Calculated properties

Formula	Symmetry	System	Theory	Cell volume per atom [Å³ per atom]	expt.
Cu<sub>3</sub>SeTe<sub>2</sub>	No. 187	-	DFT (PBE)	25	-
CaSrTi2O6	P4mm	-	DFT (PBEsol)	12	-
CdH2O2	P-3m1	+1.5% uniaxial strain along [11-20]	DFT-LDA	9	unstrained CdH2O2 (Cm): volume 9.85 Å³/atom (diffraction)
CdTe	-	-	SevenNet-0 (machine-learned potential)	36	volume 34.01 Å³/atom (diffraction)
Nb3Ni4C7	Cmcm	-	DFT (PBE)	10	-
collinsite (Ca<sub>2</sub>H<sub>4</sub>MgO<sub>10</sub>P<sub>2</sub>)	-	-2% equibiaxial strain in (001)	DFT (PBEsol)	9	unstrained Ca2H4MgO10P2 (P-1): volume 9.77 Å³/atom (diffraction)
β-tin Si	I41/amd	+2.4% uniaxial strain along [110]	DFT (PBE)	15	unstrained Si (Fd-3m): volume 20.02 Å³/atom (diffraction)
Cu<sub>2</sub>I<sub>3</sub>	No. 167	at 8 GPa	DFT (PBE)	24	-
CoCuFe	No. 156	-	EAM (force field)	12	-
ordered In0.5Al0.25Ga0.25N	P3m1, no. 156	-	PET-OMAD-S (machine-learned potential)	13	-
Nb	-	-	DFT (PBE)	18	volume 18.56 Å³/atom (diffraction)
ordered Sc<sub>0.25</sub>Al<sub>0.75</sub>N	No. 221	uniaxial [110] strain of +2%	PET-MAD-S 1.6 (machine-learned potential)	9	-
CsCl-type IRb	-	-1% equibiaxial strain in (001)	DFT (PBE)	45	unstrained IRb (Fm-3m): volume 49.21 Å³/atom (diffraction)
CdS<sub>2</sub>Sn	No. 160	uniaxial [1-100] strain of -1.5%	r2SCAN+rVV10	27	-
HINaRb	No. 99	uniaxial [001] strain of +1%	PBE+D3(BJ)	33	-
MnP-type IrSi	No. 62	-	DFT-LDA	14	volume 13.99 Å³/atom (diffraction)
CuAu-ordered GaInSb2	P-4m2	at 1.5 GPa	MACE-MPA-0 (machine-learned potential)	32	-
Na2NiO2	Cmc21	-	MACE-MPA-0 (machine-learned potential)	13	volume 11.84 Å³/atom (diffraction)
B<sub>3</sub>Fe<sub>11</sub>Mn<sub>6</sub>Pr<sub>2</sub>	No. 166	-	DFT (PBE)	13	-
NaAlSi	P4/nmm	+1.5% uniaxial strain along [001]	r2SCAN meta-GGA	21	unstrained NaAlSi (P4/nmm): volume 21.03 Å³/atom (diffraction)
Al4Te2SeS	P3m1	at 2 GPa	MACE-MPA-0+D3(BJ) (machine-learned potential)	25	-
As<sub>3</sub>GaIn<sub>3</sub>Sb	No. 25	-	r2SCAN meta-GGA	29	-
CaNiO<sub>6</sub>Si<sub>2</sub> clinopyroxene	-	uniaxial [001] strain of -1%	MACE-MPA-0 (machine-learned potential)	11	unstrained CaNiO6Si2 (C2/c): volume 10.88 Å³/atom (diffraction)
PbRe<sub>2</sub>	No. 139	-	PET-OMAD-S (machine-learned potential)	18	-